DFT results

corundum-type dititanium trioxide in R3̄c, No. 167, Au_{Ti} center, doped with 3.57% gold
functional: GFN1-xTB (tight binding)
density of states N(E) averaged over approximately EF ± 0.4 eV: 1.480 states/eV per atom

AgCdInS3 in Cm, (010) surface, 6.1 Å film
functional: r2SCAN meta-GGA
VBM depth below vacuum: 5.87 eV

TiRu₃P₂ in Pmc2₁, No. 26
functional: vdW-DF3-opt2
density of states N(E) averaged over approximately EF ± 0.4 eV: 0.465 states/eV per atom

tetragonal zirconium(IV) oxide, Na_{Zr} center, on 1 of 8 sublattice sites
functional: r2SCAN meta-GGA
a-axis lattice constant: 3.695 Å
c: 5.082 Å
avg. dopant–NN distance (4 neighbors): 2.383 Å
ΔV/V (per-atom volumes): 2.278 %

Sc₃NO₃ in P2₁/m, No. 11, F_{O} center (site 3 of 3), on 1 of 12 sublattice sites
functional: SevenNet-l3i5 (machine-learned potential)
substitutional energy: 0.20 eV

FrKCl2 in R-3m, (11-20) surface, 9.3 Å film
functional: PBEsol+SOC
electron affinity (EA): 1.52 eV

HfRh₃Ge₂ in P6₃/mmc, No. 194, Nb_{Hf} center, on 1 of 6 sublattice sites
functional: r2SCAN meta-GGA
a-axis lattice constant: 4.239 Å
c: 11.62 Å
avg. dopant–NN distance (14 neighbors): 2.923 Å
ΔV/V (per-atom volumes): -0.463 %

La₆BiSb₃Te₂ in P1̄, No. 2, K_{La} center (next to 1 Bi, 3 Sb and 2 Te), on 1 of 18 sublattice sites
functional: WC
density of states N(E) averaged over approximately EF ± 0.4 eV: 0.339 states/eV per atom

Sc₂S₂Te in Immm, No. 71
functional: MACE-MPA-0 (machine-learned potential)
incompressibility: 43 GPa

CsZn₄P₂As in P4/mmm, No. 123, Al_{Zn} center, on 1 of 16 sublattice sites
functional: r2SCAN meta-GGA
a-axis lattice constant: 4.148 Å
c: 10.36 Å
avg. dopant–NN distance (8 neighbors): 2.730 Å
ΔV/V (per-atom volumes): 0.748 %

In2GaTeSe2 in Cm, sheet, 1 layer
functional: HSE06+D3
cleavage energy: 0.18 J/m²

YAgAl in P-62m
functional: PET-MAD-S 1.6 (machine-learned potential)
incompressibility: 75 GPa

FeIr₅ (0 1 0) surface in Cm, No. 8, 8.1 Å thick layer
functional: r2SCAN meta-GGA
density of states N(E) averaged over approximately EF ± 0.2 eV: 1.106 states/eV per atom
spin polarisation near the Fermi level: 1.60 %
highest spin moment of any atom: 3.308 μB

Ag₃Cu₂Al₃ in P3m1, No. 156, Cu_{Al}[0] center (next to 3 Ag and 9 Al), relative to the pure elements, supercell of 32 atoms
functional: PET-OMat-S (machine-learned potential)
E_f: -0.17 eV

LaScMn₆Rh₆P₈ in P6̄m2, No. 187
functional: OFR2
density of states N(E) averaged over approximately EF ± 0.4 eV: 0.581 states/eV per atom
spin polarisation near the Fermi level: -17.46 %
highest spin moment of any atom: 1.580 μB

Mg₂HfIn in P4/mmm, No. 123, Ge_{In} center, on 1 of 8 sublattice sites
functional: r2SCAN meta-GGA
substitutional energy: -0.24 eV

Mo₂Al in P3̄m1, No. 164, V_{Mo}[0] center, 27-atom supercell, Al-rich conditions
functional: DFT-LDA
remark: doubtful: it includes the strain energy of another functional's geometry
E_f: 2.33 eV

CaNiGa₂ in Cmcm, No. 63
functional: optPBE-vdW
density of states N(E) averaged over approximately EF ± 0.2 eV: 0.468 states/eV per atom

TaNi₃ in R3̄m, No. 166
functional: r2SCAN meta-GGA
volume: 12.0 Å3/atom
experiment: TaNi3 (Pmmn): volume = 12.34 Å³/atom (diffraction)

KHSe3 in P-1, (001) surface, 18.9 Å film
functional: HSEsol
calculated E_gap: 1.68 eV

CuWO₃F₂ in P2₁/m, No. 11, Fe_{Cu} center, on 1 of 4 sublattice sites
functional: HSE06 hybrid DFT
calculated E_gap (HOMO-LUMO): 0.438 eV
total spin moment ms of the cell: 7 μB
highest spin moment of any atom: 4.247 μB

SrGeF, (11-20) film, about 8 Å thick (on the ordered crystal's own axes), with Pb for the outermost Ge
functional: DFT (PBEsol)
electron affinity (EA): 3.17 eV

YTaN₂ in P6₃/mmc, No. 194, Gd_{Y} center, on 1 of 8 sublattice sites
functional: SevenNet-0 (machine-learned potential)
substitutional energy: 0.17 eV

ScZr₉In₂ in P4/mmm, No. 123, Sc_{In}[0] center, relative to the pure elements, supercell of 24 atoms
functional: r2SCAN meta-GGA
E_f: 1.53 eV

CsAgO in I4/mmm, No. 139, V_{Cs}[0] center, 36-site supercell
functional: r2SCAN+D3(BJ)
total spin moment ms of the cell: 1 μB
highest spin moment of any atom: 0.114 μB

fluorite-type PtSn₂, Pd_{Sn} center, on 1 of 16 sublattice sites
functional: WC
remark: doubtful: it includes the strain energy of another functional's geometry
substitutional energy: 0.32 eV

Ta₃Mo₅ (1 0 0) surface in I4/mmm, No. 139, 6.7 Å thick layer
functional: DFT (PBEsol)
density of states N(E) averaged over approximately EF ± 0.2 eV: 1.084 states/eV per atom

Rh₃In in Pmmn, No. 59
functional: HSE12
density of states N(E) averaged over approximately EF ± 0.2 eV: 0.489 states/eV per atom

diiron trioxide (Fe₂O₃) in R3̄c, No. 167, (0001) facet, 6.6 Å thick layer
functional: DFT (PBEsol)
remark: doubtful
spin polarisation near the Fermi level: -97.32 %

Pu₃Al in P4mm, No. 99, V_{Pu}[0] center (4-fold site), 32-atom supercell, Al-rich conditions
functional: PET-OMat-S (machine-learned potential)
E_f: 0.80 eV

Ni₆SnTeSe in I4mm, No. 107
functional: BEEF-vdW
density of states N(E) averaged over approximately EF ± 0.2 eV: 0.660 states/eV per atom

NaSbSe₂ in C2/m, No. 12
functional: r2SCAN meta-GGA
strong-absorption onset (α = 10 μm⁻¹): 2.036 eV
reflectivity at 589 nm: 41.15 %
refractive index at a wavelength of 589 nm: 4.508
589 nm extinction coefficient: 0.548
refractive index at a wavelength of 193 nm: 0.529
193 nm extinction coefficient: 1.545